First-principles data

lutetium titanium niobium oxide (LuTiNbO₆) (space group P3, trigonal) by DFT-HSE06 => E_f -3.20 eV atom⁻¹
palladium ditelluride (space group P3̄m1, trigonal) by r2SCAN+rVV10 => maximum directional plasma frequency ωp,max 5.71 eV, mean in-plane plasma energy ħω_p 5.71 eV
titanium copper phosphide (TiCu₂P) (space group Cmcm, orthorhombic) by DFT-r2SCAN => mass density 6.73 g/cm^3, energy relative to competing phases 28 meV/atom, cohesive energy Ec 4.59 eV atom⁻¹, electronic density of states at the Fermi level N(EF) 0.55 per eV per atom
Mg3Au2Sn3 (space group Imm2) by DFT-r2SCAN => atomic volume 23.5 Å³ per atom
Mg₇H₁₀F₄ (space group C2/m, monoclinic) by DFT-HSE06 => calculated bandgap 5.92 eV
Al₂TeO₆ (space group P3̄1m, trigonal) by DFT-r2SCAN => mass density 5.53 g/cm^3, energy relative to competing phases 90 meV/atom, cohesive energy Ec 5.23 eV atom⁻¹
Mg₆SbAsN₂ (space group P4/mmm, tetragonal) by DFT-HSE06 => E_f -0.75 eV atom⁻¹
SrO (space group P63/mmc) by DFT-r2SCAN => atomic volume 16.9 Å³ per atom; vs lab value: SrO (Fm-3m): volume 14.99 Å³/atom (diffraction)
potassium bismuth selenide (KBiSe₂) (space group R3̄m, rhombohedral) by r2SCAN+rVV10 => net magnetic moment μ 0.00 μB/atom
Ca-Ga-Al compound CaGa₂Al₂ (space group I4/mmm, tetragonal) by DFT-PBEsol => bulk resistivity at room temperature 22.1 uOhm cm
yttrium indium oxide (Y₂In₄O₉) (space group P3̄c1, trigonal) by DFT-r2SCAN => E_f -2.48 eV atom⁻¹
RbCaCl3 (space group R-3c) by G₀W₀@r2SCAN (with r2SCAN's spin-orbit coupling added) => calculated direct QP gap (G₀W₀+SOC) 8.51 eV, calculated offset of the smallest direct gap above the band gap in G0W0 with SOC 0.00 eV
Th₂N₂Te (space group I4/mmm, tetragonal), temperature: 300 by DFT-r2SCAN => LTC in the direction of easiest heat flow at 300 K from the phonon Boltzmann equation at the r2SCAN level 14.41 W/(m·K), lattice thermal conductivity along the least conductive direction at 300 K (BTE, r2SCAN) 2.86 W/(m·K), max-to-min anisotropy ratio of the phonon thermal conductivity at 300 K from r²SCAN BTE calculations 5.04, isotope-pure κph at T = 300 K, averaged over directions (BTE, r2SCAN) 10.68 W/(m·K), mean fractional phonon linewidth at T = 300 K from r²SCAN Boltzmann transport calculations 0.9 %, ratio of coherence conductivity κc to total lattice thermal conductivity κL at 300 K (BTE with the r2SCAN functional) 1 %
lanthanum carbide (La₄C₃) (space group I4̄3d, cubic) by DFT-HSE06 => E_f 0.00 eV atom⁻¹
molybdenum zinc gallium boride (Mo₃ZnGa₂B₃) (space group Cmcm, orthorhombic) by DFT-r2SCAN => mass density 8.37 g/cm^3, energy relative to competing phases 61 meV/atom, cohesive energy Ec 5.03 eV atom⁻¹, electronic density of states at the Fermi level N(EF) 0.22 per eV per atom
trirutile lithium hexafluorogermanate by DD-r2SCANH with spin-orbit coupling => calculated bandgap 12.97 eV
strontium mercury titanium oxide (Sr₅Hg₇Ti₁₂O₃₆) (space group Immm, orthorhombic) by r2SCAN with independent particles and HSE06's gap, where absorption reaches 1 per μm => photon energy at which the absorption coefficient reaches 1 μm⁻¹ 3.24 eV
Ba-Cd-Pb compound BaCd₂Pb₂ (space group I4/mmm, tetragonal) by DFT-PBEsol => atomic volume 30.4 Å³ per atom
bismuth scandium fluoride (BiScF₆) (space group R3̄, rhombohedral) by DFT-HSE06 => calculated bandgap 6.81 eV
SbPSe₃ (space group R3m, rhombohedral) by r2SCAN+rVV10 => mass density 5.40 g/cm^3, energy relative to competing phases 143 meV/atom, cohesive energy Ec 2.94 eV atom⁻¹
potassium radium lanthanum oxide (KRa₂LaO₄) (space group Cmmm, orthorhombic) by DFT-r2SCAN => mass density 6.77 g/cm^3, energy relative to competing phases 19 meV/atom, cohesive energy Ec 5.06 eV atom⁻¹
Y2Mo3Sn4 (space group Immm), wavelength: 250, thickness: 10 by r2SCAN, from the optical spectrum => Drude plasma energy ħω_p 2.62 eV
strontium mercury arsenide (Sr₂HgAs₂) (space group Pmmn, orthorhombic) by r2SCAN+rVV10 => E_f -1.06 eV atom⁻¹
Ge2Sb2Te5 (space group Cm) by r2SCAN+D4 => E_f -0.08 eV atom⁻¹; vs lab value: Ge2Sb2Te5 (layered tetradymite-like, P-3m1): formation enthalpy -96.16 kJ/mol (298 K, silver-saturated, extrapolated from 455-505 K, EMF of galvanic cells)